Within PET-MAD (a learned potential that was trained on r2SCAN), at its own relaxed structure and not DFT's, FeB-type TiSi [Pnma, orthorhombic] is found to have a volume of 14.8 Å³/atom.
In the lab, K2Mn(SO4)2·2H2O (P-1) shows a volume of 11.94 Å³/atom (diffraction). K₂Mn(SO₄)₂·2H₂O [P1̄, triclinic] was studied in DFT-LDA, where its volume equals 11.0 Å³/atom.